Calculated properties

Experiment gives unstrained CaHBO3 (P21/c) a volume of 10.61 Å³/atom (diffraction). At the PBE level, sibirskite (CaHBO3) (+2% biaxial strain in the (001) plane) shows a cell volume per atom of 11.1 Å3/atom.
Experiment gives unstrained La4Rh3 (I-43d) a volume of 25.70 Å³/atom (diffraction). According to MACE-MPA-0 (machine-learned potential), La4Rh3 in I-43d (+1% biaxial strain in the (110) plane) has a cell volume per atom of 26.3 Å3/atom.
According to PBEsol, CoAu2Cu in C2/m (+1% biaxial strain in the (100) plane) has a cell volume per atom of 14.5 Å3/atom.
According to MACE-MPA-0 (machine-learned potential), ordered Sn0.25Si0.25Ge0.5 in P3m1 (+1.5% uniaxial strain along [1-100]) has a cell volume per atom of 25.4 Å3/atom.
At the PET-OMat-S (machine-learned potential) level, NbSiC2 in P3m1 shows a cell volume per atom of 12.5 Å3/atom.
According to SCAN, Li2Au in I4/mcm has a cell volume per atom of 17.3 Å3/atom.
According to r²SCAN, Nb2CN in Imma has a cell volume per atom of 11.0 Å3/atom.
According to PET-OMat-S+D3(BJ) (machine-learned potential), ordered Sn0.75Ge0.75Si1.5N4 in P1 has a cell volume per atom of 12.3 Å3/atom.